Formula, Symmetry, System, Theory, Calculated smallest direct gap [eV], lab value
CdZn2S3, P3m1, -, WC, 1.373, -
CdCl2, "Pnnm, #58", at the lattice parameters of CaCl2, LDA (VWN), 1.824, "unstrained CdCl2 (R-3m): band gap = 6.4 eV (single crystal, near-normal-incidence reflectance)"
hexagonal-diamond Ge, "P6_3/mmc, #194", 1.5 GPa, hybrid DFT (HSE06), 0.335, -
Al2AsSb, P-4m2, "+1.5% biaxial strain in the (001) plane, other dimensions held", hybrid DFT (HSE06), 1.300, -
Rb2HgO2, "I4/mmm, #139", at the lattice parameters of Cs2HgO2, DFT (r2SCAN), 2.305, -
rock-salt PbSe, Fm-3m, -, DFT-PBE, 0.433, "smallest direct gap = 0.29 eV (rocksalt, 300 K)"
CuAu-I GaAlAs2, -, -, HSE06@PBE, 1.807, -
tetragonal BaO2, "I4/mmm, #139", biaxially strained by -1.2% in the (001) plane, vdW-DF2, 2.855, -
zincblende AlP, -, biaxially strained by -1% in the (001) plane, rSCAN, 3.942, "unstrained AlP (cubic, F-43m): smallest direct gap = 3.6 eV (4.2 K, at Γ point)"
zincblende SiGe, -, -, GW (G0W0 from PBE), 2.573, -
antifluorite K2Te, -, -, DFT-PBE, 2.183, -
defect chalcopyrite ZnGa2S4, I-4, on the lattice of CdGa2S4, HSE06@PBE, 3.068, -
GaAlN2, "P3m1, #156", biaxially strained by +1% in the (11-20) plane, HSE06@PBE, 3.991, -
SrMg2As2, "P-3m1, #164", at the lattice parameters of SrCd2As2, WC, 1.421, -
BaAlGeH, "P3m1, #156", "(0001)-plane biaxial strain: +2%, cell clamped out of plane", DFT (r2SCAN), 1.319, -
zinc-blende GaAs, F-43m, -1.5% uniaxial strain along [001], GW (G0W0 from PBEsol), 1.155, "unstrained GaAs (cubic, F-43m): band gap = 1.42 eV (direct)"